Computed values

Task: estimate the PET-MAD-S 1.6 (machine-learned potential) result for Mg₃HgZn₂S₆ (P1) (ordered, space group P1, 47% unlike pairs).
Answer: cell volume per atom 22.2 Å3/atom

Q: What does PET-MAD-S 1.6 (machine-learned potential) give for tetragonal strontium zirconium trioxide (I4/mcm) (at p = 12 GPa)?
A: The cell volume per atom is 13.0 Å3/atom.
In experiments on SrZrO3 (Pnma) at ambient pressure, the volume is 13.79 Å³/atom (diffraction).

Task: estimate the DFT-LDA result for Ca₂AuO₂Cl (R3̄m) (ε_biax = +2% in the (0001) plane).
Answer: cell volume per atom 18.1 Å3/atom

Q: What does DFT (r2SCAN) give for CaSnSb₂O₈ (Cmmm)?
A: The cell volume per atom is 12.5 Å3/atom.

Task: estimate the hybrid DFT (HSE06) result for HfNi₂Ru₄Zn (Amm2).
Answer: cell volume per atom 13.6 Å3/atom

Task: estimate the DFT (PBEsol) result for Mn3Co (P63/mmc) (at 2 GPa).
Answer: cell volume per atom 10.1 Å3/atom

Q: What does SCAN give for Ti3Fe4Ga (P4/mmm) (+4.5% biaxial strain in the (001) plane)?
A: The cell volume per atom is 13.2 Å3/atom.

Q: What does rVV10 give for C₂Cl₄N₃P (Cmcm) (ε_biax = -0.75% in the (010) plane)?
A: The cell volume per atom is 18.8 Å3/atom.